Simulation summary

| Formula | Space group | System | Method | Remark | Result | experimental value |
|---|---|---|---|---|---|---|
| C6H11AuCl2S3 | P212121 | -1% uniaxial deformation along [001] | r²SCAN+D3(BJ)-ATM | - | atomic volume 12 Å³/atom | unstrained C6H11AuCl2S3 (P212121): volume 12.47 Å³/atom (173 K, diffraction) |
| Y2In4O9 | Cm | +2% biaxial strain in the (001) plane | r²SCAN | - | energy difference ΔE with respect to the unstrained lattice 8.497 meV/atom; mean in-plane stress (negative in compression) 5.179 GPa | - |
| PdNi2Al | P4/mmm | - | PET-OMat-S (machine-learned potential) | - | elastic constant C44 101.0 GPa; Poisson's ratio (Hill) 0.336; aggregate compressional wave velocity VP 5.667 km s⁻¹; polycrystalline shear wave velocity 2.819 km s⁻¹; Debye temperature from elastic constants 405.9 K | - |
| BiTaO4 | I41/amd | - | HSE06 | - | calculated band gap Eg 4.0 eV | BiTaO4 (phase not stated): band gap 2.6 eV |
| Fe3Co4Si2 | P-3m1 | - | SevenNet-l3i5 (machine-learned potential) | - | atomic volume 11 Å³/atom | - |
| RhCu7 | Fm-3m | +2% (001) biaxial strain | WC | - | DOS near EF (about ±0.2 eV) 0.453 states/eV per atom | - |
| KAgCl3 | R-3c | - | HSE06 | doubtful: the run may have ended in a false, metastable or unconverged electronic or spin state | DOS near EF (about ±0.2 eV) 0.222 states/eV per atom | - |
| GaBAl3O8 | Cm | - | PBEsol | - | atomic volume 10 Å³/atom | - |